First-principles data

Formula	Space group	System	Theory	Remark	Result	experimental value
Bi4Te (01-13)	No. 164	-	r2SCAN+rVV10	-	work function 4.25 eV	-
Mg6TiO8	Fm-3m	(311) surface	r2SCAN	may be polar	surface formation energy 2.04 J/m²	-
AuPb4Pd	No. 125	-	r2SCAN	-	E_f -0.14 eV atom⁻¹	-
Ag2CdGeS4	No. 31	-	Boltzmann equation in r2SCAN	-	proportion of κ_L due to wave-like phonon tunnelling at room temperature (Boltzmann equation, r2SCAN) 18.09 %; ratio of largest to smallest principal lattice thermal conductivity at room temperature from the phonon Boltzmann equation at the r²SCAN level 1.53; lattice contribution to the thermal conductivity along the least conducting axis at room temperature, calculated by solving the BTE with the r²SCAN functional 0.58 W/m-K; mean relative phonon linewidth at room temperature (BTE, r2SCAN) 4.59 %; average lattice thermal conductivity at room temperature from the Boltzmann transport equation with r2SCAN 0.72 W/m-K	-
InIrLiMg	No. 216	spin-orbit: if heavy	the bands' velocities (r2SCAN, with PBEsol's spin-orbit correction)	-	unscreened plasma frequency ω_p from the r²SCAN functional 6.35 eV	-
orthorhombic lanthanum gallium oxide	No. 62	-	DD-RSH-CAM with spin-orbit coupling	-	calculated band-gap energy 6.47 eV	band gap 4.4 eV (orthorhombic perovskite)
ordered Mg0.4Cd0.2Zn0.4S	No. 119	-	Boltzmann equation in r2SCAN	-	proportion of κ_L due to wave-like phonon tunnelling at room temperature (Boltzmann equation, r2SCAN) 1.00 %; r2SCAN anisotropy ratio (max/min) of the lattice thermal conductivity κ_L at room temperature 1.71; κ_lat along the lowest-conductivity axis (T = 300 K, r²SCAN) 6.32 W/m-K; r2SCAN average phonon linewidth-to-frequency ratio at room temperature 1.4 %; average lattice thermal conductivity at room temperature from the Boltzmann transport equation with r2SCAN 9.32 W/m-K	-
CuIrLa2	No. 11	-	r2SCAN	-	energy width of the hyperbolic regime 0.00 eV; chroma 1; lightness L* 75; a* 0.00; color coordinate b* -1; minimum plasma energy over polarizations 3.36 eV	-
cadmium tetraphosphide (CdP4)	No. 14	-	r2SCAN	-	cell volume per atom 20.7 Å³ per atom	volume 20.67 Å³/atom (diffraction)
PdS3Si	No. 12	-	r2SCAN	-	ρ_calc 3.00 g/cm3; formation energy ΔE_cp relative to the most competing phases 52 meV/atom; atomization energy per atom 4.12 eV atom⁻¹	-
As14MoO24	No. 1	-	HSE06	-	calculated band-gap energy 4.49 eV	-
defect chalcopyrite cadmium aluminum selenide	No. 82	-	r2SCAN+rVV10	-	total magnetic moment per atom 0.00 Bohr magnetons per atom	-
BHf4N3	No. 166	-	r2SCAN	-	E_f -1.59 eV atom⁻¹	-
BaGa2Se6Si	No. 1	-	r2SCAN+rVV10	-	E_f -1.05 eV atom⁻¹	-
BiInO2	No. 194	-	r2SCAN	-	ρ_calc 8.79 g/cm3; formation energy ΔE_cp relative to the most competing phases 66 meV/atom; atomization energy per atom 3.93 eV atom⁻¹; N(E_F) 0.13 per eV per atom	-
AuLaO3	No. 57	-	an optimally tuned hybrid with spin-orbit coupling	-	calculated band-gap energy 3.76 eV	-